Calculated properties

Within PBE+D3(BJ), a (100)-oriented Ge1 O4 Si1 surface in Pmn2_1 (slab thickness = 8.4 Å) is found to have a theoretical smallest direct gap of 1.161 eV.
Within HSE06@PBE, a (101)-oriented Ga1 Te2 Tl1 surface in I4/mcm (slab thickness = 7.9 Å) is found to have a theoretical smallest direct gap of 1.675 eV.
Within r2SCANh, a sheet of ZrSnS4 in P2/m (3 layers) is found to have a theoretical smallest direct gap of 1.779 eV.
Within PBE0@PBE, the (010) surface of monoclinic KO3Cl in P21/m (5.6 Å film) is found to have a theoretical smallest direct gap of 7.757 eV. In the lab, bulk KO3Cl (P21/m) shows a band gap of 8.0 eV (reflection and photoemission yield spectra).
The (11-20) surface of LaYO3 in P3m1 (3.8 Å film) was studied in PBE0@PBE, where its theoretical smallest direct gap equals 5.303 eV.
Within HSE06, Pb1 Sb2 Te4 in R-3m is found to have a theoretical smallest direct gap of 0.422 eV.
Within HSE06, a (110)-oriented surface of galena (PbS) in Fm-3m (slab thickness = 8.5 Å) is found to have a theoretical smallest direct gap of 2.144 eV. Experimentally, bulk PbS (rocksalt, Fm-3m) has a smallest direct gap of 0.41 eV (300 K, direct).
Within HSE06@PBE, Bi2 Sb2 Se3 Te3 in Cm is found to have a theoretical smallest direct gap of 0.186 eV.
a (11-20)-oriented S1 Se1 Zn2 surface in R3m (slab thickness = 5.8 Å) was studied in HSEsol, where its theoretical smallest direct gap equals 3.269 eV.
Within PBEsol, Ge1 Se1 Sn1 Te1 in R3m is found to have a theoretical smallest direct gap of 0.244 eV.
An isolated sheet of In2 S1 Se1 in Cm (1-layer slab) was studied in optB88-vdW, where its theoretical smallest direct gap equals 1.832 eV.
Within HSE06@PBE, Ga4 S1 Se1 Te2 in Cm is found to have a theoretical smallest direct gap of 1.050 eV.